## intermetallic SrEuRu4Al6 (P6/mmm, No. 191)
PBEsol results
density: 6.324 g/cm³
average nearest-neighbor distance: 2.655 Å
unit-cell parameter a: 5.558 Å
lattice constant c: 7.909 Å
⟨d⟩ from the Sr site to its 18 NNs: 3.345 Å

## intermetallic Ru8FePt7Bi8 (Fm-3m, No. 225)
PBE results
E_form: 0.21 eV per atom

## Ti6C5N (P-3m1, No. 164)
vdW-DF-cx results
remark: doubtful: it includes the strain energy of another functional's geometry
E_form: -1.23 eV per atom

## In5N2P3 (Imm2, No. 44), under uniaxial strain of -2.25% in the [100] direction, other dimensions fixed
PBEsol results
ΔE vs. the undeformed cell: 4.980 meV per atom
uniaxial normal stress (compression negative): -3.314 GPa

## TiWCSi (R3m)
PBEsol results
mean atomic volume: 12.8 Å³ per atom

## Ba2ZrTiO6 (barium zirconium titanium oxide) (P4/mmm, No. 123), -1.5% biaxial strain parallel to (001)
PET-OMat-S (machine-learned potential) results
ΔE vs. the undeformed cell: 6.509 meV per atom
average in-plane stress (σ_xx + σ_yy)/2 (tensile > 0): -5.049 GPa

## ScIn2GaO6 (R3)
PBEsol results
elastic constant C13: 123.6 GPa
elastic constant C33: 244.8 GPa
elastic constant C44: 68.67 GPa
Poisson's ratio (Voigt–Reuss–Hill average): 0.328
polycrystalline longitudinal sound velocity: 6.672 km s⁻¹
S-wave velocity of the polycrystalline material: 3.373 km s⁻¹

## intermetallic Nb2Mo4IrPt (Pm, No. 6)
PW91 results
E_form: -0.21 eV per atom

## hcp Co (P63/mmc, No. 194)
r2SCAN results
magnetization M: 1.77 μB/atom
experimental value: saturation moment per atom = 1.716 μB

## WVCN (R3m, No. 160), +2% uniaxial strain parallel to [0001]
r2SCAN results
mean atomic volume: 9.9 Å³ per atom

## MnZn (Pm-3m)
PBE+SOC results
magnetization M: 1.39 μB/atom

## ilmenite SnCdO3 (R-3, No. 148), same cell size and shape as CaSnO3
RPBE results
electron effective mass m*: 0.17 mₑ

## KScIrO4 (potassium scandium iridium oxide) (I4mm, No. 107)
r2SCAN results
density of electronic states g(E) within roughly 0.2 eV on either side of the Fermi level: 0.637 states/eV per atom

## NaAg2 (Fd-3m)
r2SCAN results
density of electronic states g(E) within roughly 0.2 eV on either side of the Fermi level: 0.278 states/eV per atom

## InBPAs (P3m1, No. 156), +1.6% biaxial strain parallel to (10-10)
PBEsol results
density of electronic states g(E) within roughly 0.2 eV on either side of the Fermi level: 0.102 states/eV per atom
ΔE vs. the undeformed cell: 5.560 meV per atom
average in-plane stress (σ_xx + σ_yy)/2 (tensile > 0): 2.929 GPa

## HfSnO4 (hafnium tin oxide) (Cmmm, No. 65), -0.8% biaxial strain parallel to (100)
AM05 results
ΔE vs. the undeformed cell: 2.616 meV per atom
average in-plane stress (σ_xx + σ_yy)/2 (tensile > 0): -4.297 GPa

## intermetallic AgIn (C2/m, No. 12)
PBEsol results
unit-cell parameter a: 5.298 Å
lattice parameter b: 3.317 Å
lattice constant c: 4.910 Å
density: 9.205 g/cm³
average nearest-neighbor distance: 2.881 Å
lattice parameter β (conventional cell): 111.4 °

## NiZnSn2 (P-3m1), at 7.5 GPa
PBEsol results
change in cell volume: -6.872 %

## tetragonal zircon VBiO4 (I41/amd, No. 141), -1.2% uniaxial strain parallel to [110]
LDA results
mean atomic volume: 14.0 Å³ per atom
experimental value: unstrained VBiO4 (I41/amd): volume = 14.63 Å³/atom (diffraction)

## intermetallic Cu5NiSn2 (Amm2, No. 38)
PBEsol results
mean atomic volume: 13.6 Å³ per atom

## Ta3NbO10 (tantalum niobium oxide) (Pm, No. 6), -2.4% biaxial strain parallel to (001)
PET-OMAD-S (machine-learned potential) results
ΔE vs. the undeformed cell: 11.64 meV per atom
average in-plane stress (σ_xx + σ_yy)/2 (tensile > 0): -4.554 GPa

## ZrO2 (Pnma), on the lattice of TiO2
PBEsol results
average nearest-neighbor distance: 1.969 Å
⟨d⟩ from the Zr site to its 5 NNs: 2.021 Å

## novgorodovaite (CaCH2O3Cl), -2% biaxial strain parallel to (001)
PET-MAD-S 1.6 (machine-learned potential) results
ΔE vs. the undeformed cell: 4.395 meV per atom
average in-plane stress (σ_xx + σ_yy)/2 (tensile > 0): -3.049 GPa

## GeBiSbTe4, 2D sheet, +2.4% in-plane biaxial strain
PBE results
remark: doubtful
ionization potential (IP): 5.36 eV